DFT results

- alpha-PbO (space group P4/nmm), +2% uniaxial strain along [110], other dimensions held: MN15-L calculated direct gap Eg,dir 2.670 eV; vs observed: unstrained PbO (P4/nmm): smallest direct gap = 2.84 eV (300 K, optical absorption)
- Al2 Co3 Ni1 (space group Cm), (100) biaxial strain, ε = -1.6%: DFT-PBEsol volume per atom 11.2 A^3/atom
- O1 Si1 Y1 (space group R-3m): DFT-r2SCAN volume per atom 17.2 A^3/atom
- F4 Rb1 Sb1 (space group C2): DFT-PBEsol lowest zone-center optical phonon frequency (negative if imaginary) 60.81 cm^-1, average ε∞ 2.448, n∞ (orientational average) 1.565
- Ga1 Ni1 Pd2 (space group P4/mmm): PET-OMat-S (machine-learned potential) heat of formation -0.39 eV per atom
- Co2 Ta1 (space group Fd-3m), treated as non-magnetic: OFR2 volume per atom 12.2 A^3/atom; vs observed: Co2 Ta1 (Fd-3m): volume = 12.59 Å³/atom (diffraction)
- B1 Cu2 In1 Te4 (space group I-4): DFT-r2SCAN mh* (harmonic average over directions) 0.204 mₑ
- Hg2 Pb1 Te4 Zn1 (space group I-4): DFT-PBEsol (remark: without LO-TO splitting) highest-frequency Γ mode without LO–TO splitting 165 cm^-1